Computed values

Within HSE06 hybrid DFT, rhombohedral Ge₃Si₃N₈ in R3 (+1.5% biaxial strain in the (0001) plane) is found to have a theoretical direct gap Eg,dir of 4.349 eV. Within DD-r²SCANH, C4H12F4O2Te2Sn2 in P-1 is found to have a theoretical direct gap Eg,dir of 5.984 eV. cubic La₂Pt₂O₇ in Fd3̄m was studied in HISS, where its theoretical direct gap Eg,dir equals 3.901 eV. tetragonal KHgPS₄ in I4̄ was studied in r²SCANh, where its theoretical direct gap Eg,dir equals 3.380 eV. Within HSEsol, trigonal In₄Al₂P₅As in P3m1 is found to have a theoretical direct gap Eg,dir of 1.481 eV. Within HSE06 hybrid DFT, Ba2La2S5 in Ima2 is found to have a theoretical direct gap Eg,dir of 3.071 eV. tetragonal Ba₄PTe₂Br in I4/mmm was studied in PBEsol0, where its theoretical direct gap Eg,dir equals 2.255 eV. monoclinic Ag₃LaGa₂O₆ in C2/m (+1% uniaxial strain along [100]) was studied in HSE06 hybrid DFT, where its theoretical direct gap Eg,dir equals 2.236 eV, its ΔE vs. the undeformed cell equals 0.645 meV per atom and its σ (uniaxial, tension positive) equals 1.470 GPa. Within HSE06 hybrid DFT, lakargiite (CaZrO₃) is found to have a theoretical direct gap Eg,dir of 5.682 eV. Within CAM-B3LYP, tetragonal SrCuSF in P4/nmm is found to have a theoretical direct gap Eg,dir of 5.752 eV. Experiment gives it a band gap of 3.1 eV. rhombohedral SrZrN₂ in R3̄m was studied in evGW0@r²SCAN, where its theoretical direct gap Eg,dir equals 1.404 eV. Within DD-r²SCANH, monoclinic CH₆N₄O₄ in P2₁/c (at 4 GPa) (remark: doubtful: the step to a band edge, which was taken from another method's bands, may not hold here) is found to have a theoretical direct gap Eg,dir of 4.923 eV. Within CAM-B3LYP, hexagonal Y₃CuSnSe₇ in P6₃ (on the lattice of La3CuSnSe7) is found to have a theoretical direct gap Eg,dir of 5.121 eV. trigonal Mg₂Hg₃ZnS₆ in P3m1 (at 2 GPa) was studied in AM05, where its theoretical direct gap Eg,dir equals 0.791 eV. triclinic Be₂SnGePAs₃ in P1 (on the lattice of Be2SnPbPAs3) was studied in r2SCAN meta-GGA, where its theoretical direct gap Eg,dir equals 1.231 eV. monoclinic In₄AlAs₅ in Cm (+0.75% biaxial strain in the (100) plane) was studied in HSE06 hybrid DFT, where its theoretical direct gap Eg,dir equals 0.747 eV, its ΔE vs. the undeformed cell equals 1.112 meV per atom and its average in-plane stress (tensile positive) equals 0.884 GPa. tetragonal B₂PAs in I4̄2d was studied in r2SCAN meta-GGA, where its theoretical direct gap Eg,dir equals 1.585 eV. Within PBE0, trigonal Cd₈SSe₇ in P3m1 is found to have a theoretical direct gap Eg,dir of 2.219 eV. tetragonal Rb₃AlF₆ in I4/m was studied in rev-vdW-DF2, where its theoretical direct gap Eg,dir equals 6.245 eV. triclinic C₆H₈Cl₄Hg₂N₂ in P1̄ was studied in HSE06+D3(BJ), where its theoretical direct gap Eg,dir equals 4.185 eV, its mh* (harmonic average over directions) equals 1.373 mₑ, its Hill shear modulus equals 5.50 GPa, its E_VRH equals 14.18 GPa and its Hill-averaged Poisson ratio equals 0.290. tetragonal BaTiO₃ in I4/m was studied in DFT (PBEsol), where its theoretical direct gap Eg,dir equals 2.752 eV. As measured, BaTiO3 (tetragonal, P4mm) has a smallest direct gap of 3.13 eV (single crystal, 298 K, from k^2 extrapolation, optical absorption edge). triclinic IAtCl₂ in P1̄ (at 1 GPa) was studied in ωB97X, where its theoretical direct gap Eg,dir equals 5.370 eV. Within revM11, Be2Br3I in Cm (on the lattice of Be2Cl3I) is found to have a theoretical direct gap Eg,dir of 10.34 eV. Within GW (G0W0@r²SCAN), RuO4 in C2/c is found to have a theoretical direct gap Eg,dir of 4.932 eV. Within HSE06@PBE, Ca2ZrSnS6 in P21/c is found to have a theoretical direct gap Eg,dir of 1.585 eV. tetragonal GeSiO₄ in I4₁md (+1.5% biaxial strain in the (001) plane) was studied in r²SCAN0, where its theoretical direct gap Eg,dir equals 6.370 eV. Within r²SCAN0, SnSi4O9 in C2 (at 6 GPa) is found to have a theoretical direct gap Eg,dir of 5.311 eV. Within GW (G0W0@HSE06), orthorhombic GaInPAs in Pmm2 is found to have a theoretical direct gap Eg,dir of 1.344 eV. Within r²SCANh, rhombohedral In₂Al₃P₂Sb₃ in R3m is found to have a theoretical direct gap Eg,dir of 0.613 eV. Within r²SCAN-L, beta-GaSe (+2% uniaxial strain along [11-20]) is found to have a theoretical direct gap Eg,dir of 1.171 eV. Measurements on unstrained GaSe (P63/mmc) find a smallest direct gap of 1.97 eV (powder, diffuse reflectance). monoclinic MoSSe in Pm was studied in rev-vdW-DF2, where its theoretical direct gap Eg,dir equals 1.122 eV. triclinic NO₂ in P1̄ (at 3 GPa) was studied in HSE06+D3, where its theoretical direct gap Eg,dir equals 4.020 eV.